Calculated properties

Calculations on In4SSe3Te2 in R3m with EV93 yield a near-Fermi-level density of states (DOS, window half-width ≈ 0.2 eV) of 0.162 states/eV per atom.
Calculations on Li2MgPbSe3S in P1 with optB88-vdW yield a mean atomic volume of 26.3 Å³/atom.
Calculations on Mo2SSeTe2 in R3m (+2.4% biaxial strain parallel to (0001)) with r2SCAN+rVV10+SOC (remark: doubtful: the gap is so narrow that the bands may be crossed or inverted) yield a computed band gap of 0.14 eV.
With HSE06, we obtain for TiV3Ru4 in P4/mmm a computed band gap of 0.00 eV.
With HSE06, we obtain for Ba2P in Fm-3m (remark: without LO-TO splitting) a maximum zone-center phonon frequency (no LO-TO splitting) of 183 cm-1.
Calculations on hydrogen bromide phase III in Cmc21 (at 1 gigapascals) with MS1 yield a computed minimum direct band gap of 5.611 eV.
As measured, GeO2 (rutile-type, P42/mnm) has a highest zone-centre phonon of 873 cm⁻¹ (300 K, micro-Raman spectroscopy). Calculations on α-PbO2-type GeO2 in Pbcn with r2SCAN+D3(BJ)-ATM (remark: without LO-TO splitting) yield a maximum zone-center phonon frequency (no LO-TO splitting) of 827 cm-1.
With r2SCAN, we obtain for lutetium trifluoride in P-3m1 a computed band gap of 7.26 eV.
With r2SCAN, we obtain for Co2LuY in Pm a mean atomic volume of 19.3 Å³/atom.
With LDA, we obtain for Pb4Se2STe in Cm (remark: doubtful: it includes the strain energy of another functional's geometry) an excess enthalpy over a mechanical mixture of C2/m Pb4S3Te and C2/m Pb4Se3Te of 1.113 meV atom⁻¹.
With PET-OMat-S (machine-learned potential), we obtain for BaO6PtW in P312 a mean atomic volume of 16.0 Å³/atom.
With r2SCAN, we obtain for LiNb2O8Ta in Cm a mean Nb–neighbor distance (5 nearest neighbors) of 1.956 Å and a mean Ta–neighbor distance (5 nearest neighbors) of 1.967 Å.
With HSE06, we obtain for WC-type niobium mononitride a near-Fermi-level density of states (DOS, window half-width ≈ 0.4 eV) of 0.053 states/eV per atom.
Calculations on Ge2N8SiSn3 in R3m with PBEsol (remark: doubtful) yield a static relative permittivity of 18.0.
Calculations on ZrNbP2 in R3m with PBEsol yield an elastic Debye temperature θD of 472.6 K.
Calculations on RuNi2Ag in R-3m with r2SCAN-L (remark: doubtful: it includes the strain energy of another functional's geometry) yield a formation energy per atom of 0.23 eV/atom.
With HSE12s, we obtain for Au2Sr in Fd-3m a computed band gap of 0.00 eV.
With HISS, we obtain for B2 CoAl in Pm-3m (+2.4% shear strain between [110] and [001]) (remark: without LO-TO splitting) a maximum zone-center phonon frequency (no LO-TO splitting) of 371 cm-1.
With PBEsol, we obtain for PtAl5 in C2/m a mean distance d_avg of the 12 nearest atoms from the Pt site of 2.773 Å.
Calculations on Ni3P4Y2 in P-4m2 with PBEsol yield a formation energy per atom of -1.14 eV/atom.
Calculations on HfScZr2 in Cmmm with HSE06 (remark: doubtful: it includes the strain energy of another functional's geometry) yield a formation energy per atom of 0.11 eV/atom.
Calculations on In2BiS in R-3m with PET-OMat-S (machine-learned potential) yield an elastic stiffness constant C44 of 13.83 GPa, a Poisson's ratio (Voigt–Reuss–Hill average) of 0.408, a longitudinal sound speed in the polycrystalline material of 2.775 km s⁻¹, a transverse sound velocity vt of the polycrystalline aggregate of 1.091 km s⁻¹ and an elastic Debye temperature θD of 122.0 K.
When ZnBr2 (I41/acd) is measured, the density is 4.21 g/cm³ (298 K). Calculations on zinc dibromide in P-3m1 with HSE06+D3 yield a calculated density of 4.806 g cm⁻³, an average nearest-neighbor distance ⟨dNN⟩ of 2.620 Å, a unit-cell edge length a of 3.756 Å, a unit-cell parameter c of 6.370 Å and a mean distance d_avg of the 3 nearest atoms from the Br site of 2.620 Å.
Calculations on Ge2Ta2VZr in I4mm with LDA yield a computed band gap of 0.00 eV.